Calculated properties

## Al4Au4HfBa (space group P4mm, tetragonal)
GGA-PBE results
calculated density: 9.756 g cm⁻³
⟨d_NN⟩: 2.683 Å
a-axis lattice constant: 4.397 Å
cell length c: 10.67 Å
mean distance between the hafnium site and the 16 closest atoms: 3.311 Å

## KCoZrF7 (space group Cmcm)
r2SCAN meta-GGA results
net spin moment: 0.30 μB/atom

## ordered In0.5Al0.5P (space group P-4m2, tetragonal), +2% (001) biaxial strain
GGA-PBEsol results
remark: doubtful
static relative permittivity: 12.5

## fcc lanthanum (space group Fm-3m, cubic)
MACE-MPA-0 (machine-learned potential) results
incompressibility: 23 GPa
measured: bulk modulus 24.8 GPa (fcc)

## CdPbSeTe (space group P3m1, trigonal)
WC results
m_e*: 0.33 m0

## ordered InP0.25As0.75 (space group Fmm2, orthorhombic)
HSE06 hybrid DFT results
remark: doubtful: it includes the strain energy of another functional's geometry
energy relative to the ordered Pmm2 structure: -0.719 meV per atom

## Cu2PtNi (space group P3m1)
SCAN results
remark: doubtful: it includes the strain energy of another functional's geometry
formation energy per atom: -0.02 eV/atom

## cubic BAs (space group F-43m)
GW (G₀W₀@PBEsol) results
computed E_gap: 1.79 eV
measured: band gap 1.82 eV (zincblende)

## Ga7Te10 (space group R32), +2% biaxial strain in the (0001) plane, other dimensions held
GGA-PBE results
computed direct band gap: 0.881 eV

## wurtzite gallium(III) phosphide
GFN1-xTB (tight binding) results
G_VRH: 37.84 GPa
E_Hill: 96.01 GPa
elastic constant C11: 124.2 GPa
elastic constant C12: 48.29 GPa
elastic constant C13: 32.79 GPa
elastic constant C33: 146.5 GPa
measured: GaP (F-43m): shear modulus 56.5 GPa; GaP (zincblende, F-43m): Young's modulus 142.9 GPa (isotropic polycrystal average)

## ordered Hf0.25Zr0.75O2 (space group C222, orthorhombic)
r2SCAN meta-GGA results
atomic volume: 14.3 A^3/atom

## wurtzite mercuric selenide (space group P6_3mc, hexagonal)
PET-OMat-S (machine-learned potential) results
formation energy per atom: -0.19 eV/atom
measured: HgSe (α, F-43m): formation enthalpy -57.011 kJ/mol (298 K)

## cotunnite-type calcium hydride (space group Pnma, orthorhombic), -2.4% biaxial strain in (010), no Poisson relaxation
PET-OMat-S (machine-learned potential) results
strain energy per atom: 5.101 meV per atom
average in-plane stress (tensile positive): -2.983 GPa

## GaIn3Cu4O8 (space group P2/m, monoclinic)
GGA-PBEsol results
computed direct band gap: 0.440 eV

## ordered NbSe1.5Te0.5 (space group P3m1, trigonal)
PW91 results
remark: doubtful: it includes the strain energy of another functional's geometry
formation energy per atom: -0.76 eV/atom

## gamma-silicon nitride (space group Fd-3m, cubic), -1.6% (110) biaxial strain
GFN1-xTB (tight binding) results
atomic volume: 8.8 A^3/atom
measured: unstrained Si3N4 (P63/m): volume 10.40 Å³/atom (295 K, diffraction)

## TiHf3CN3 (space group I4mm, tetragonal)
MACE-MPA-0 (machine-learned potential) results
G_VRH: 179.1 GPa
E_Hill: 444.9 GPa
elastic constant C11: 574.1 GPa
elastic constant C12: 156.9 GPa
elastic constant C13: 147.6 GPa
elastic constant C33: 536.3 GPa

## rock salt zirconium mononitride (space group Fm-3m, cubic), -1.6% axial strain in the [001] direction
GGA-PBE results
atomic volume: 12.0 A^3/atom
measured: unstrained ZrN (Fm-3m): volume 11.99 Å³/atom (diffraction)

## Co2PdSi6 (space group P-3m1, trigonal)
DFT-LDA results
mean density of states in a window of roughly ±0.2 eV centred on E_F: 0.262 states/eV per atom

## NbHfCaLiO6 (space group F-43m, cubic)
GGA-PBEsol results
m_e*: 0.48 m0

## GaIn3Te2Se2 (space group F222, orthorhombic)
PET-MAD-S 1.6 (machine-learned potential) results
atomic volume: 29.9 A^3/atom

## ScBiAl2O6 (space group R3)
SCAN results
m_e*: 0.83 m0

## ordered Nb0.5Ta0.5C (space group P4/mmm, tetragonal), keeping the VTaC2 lattice
optB86b-vdW results
mean density of states in a window of roughly ±0.2 eV centred on E_F: 0.308 states/eV per atom
average band velocity magnitude at E_F: 9.110 10⁵ m/s

## SnMo3S5Se3 (space group P3m1, trigonal)
HSE06 hybrid DFT results
computed E_gap: 0.48 eV

## MnNaAs (space group P4/nmm, tetragonal), +2.4% (110) biaxial strain
GGA-PBE results
computed direct band gap: 0.402 eV

## ReSSe (space group P-3m1, trigonal), +1% (0001) biaxial strain
PBE+D3(BJ) results
atomic volume: 18.1 A^3/atom

## Zn3HgS2Se2 (space group Amm2, orthorhombic), +1% (010) biaxial strain
GGA-PBEsol results
hole effective mass (harmonic mean over directions): 0.188 m0
strain energy per atom: 1.232 meV per atom
average in-plane stress (tensile positive): 1.103 GPa

## columbite titania, +0.8% axial strain in the [001] direction
MACE-MPA-0 (machine-learned potential) results
remark: without LO-TO splitting
highest-frequency Γ mode without LO–TO splitting: 790 1/cm
measured: unstrained TiO2 (rutile, P42/mnm): highest zone-centre phonon 826 cm⁻¹ (B2g, highest Raman-active mode)

## Sn (space group Pm-3m)
WC results
remark: doubtful
mean density of states in a window of roughly ±0.2 eV centred on E_F: 0.584 states/eV per atom

## FeInLi2Se4 (space group F222, orthorhombic)
GGA-PBE results
atomic volume: 20.9 A^3/atom

## ordered Sb2S0.5Te2.5 (space group Pm, monoclinic), +3% axial strain in the [001] direction
PBE+D3(BJ) results
computed direct band gap: 0.332 eV

## TiTa2ZrSi4 (space group Pmm2, orthorhombic)
MACE-MPA-0 (machine-learned potential) results
formation energy per atom: -0.38 eV/atom